Formula, Symmetry, System, Theory, Remark, Result, experimental value
GeTe, -, "thin (11-20)-oriented layer, approx. thickness 10 Å, Pb instead of the outermost Ge", PBE0@PBE, "doubtful: the step to a band edge, which was taken from another method's bands, may not hold here", ionization potential 4.46 eV, -
BaPSe3, P21/c, "(010) surface, 12.2 Å film", DFT-PBEsol, -, work function 4.34 eV, -
rhombohedral Mo3CP2, R32, "S_C defect, substituted fraction x = 1/4", DFT-PBEsol, -, substitution energy -1.62 eV, -
rhombohedral LiCa3MgB3N6, R-3m, "C_N defect, substituted fraction x = 1/12", DFT-PBEsol, -, theoretical widest gap near the Fermi level 1.510 eV; theoretical gap between filled and empty levels 0.000 eV, -
HfTiC2, P4/mmm, -, DFT-PBEsol, -, lattice constant a 3.164 Å; lattice constant c 4.458 Å, -
Ba5Si3, P4/ncc, -, vdW-DF-C09, doubtful: it includes the strain energy of another functional's geometry, energy of formation -0.50 eV per atom, "formation enthalpy = -339 kJ/mol, or -0.439 eV per atom (give or take 0.054, by Knudsen effusion)"
YSc2InN4, I4/mmm, "(100) surface, 4.6 Å film", RPBE, doubtful: it includes the strain energy of another functional's geometry, surface energy 0.69 J/m², -
WSeTe, -, "neutral Te-on-Se antisite in a sheet, 36-atom cell", DFT-PBE, doubtful, electron affinity 3.84 eV, -